* Pt (No. 225): LDA volume 14.8 Å³ per atom [measured: volume = 15.08 Å³/atom (diffraction)]
* half-Heusler FeVSb: GGA-PBEsol softest optical mode frequency at q = 0 (negative if unstable) 223.1 cm^-1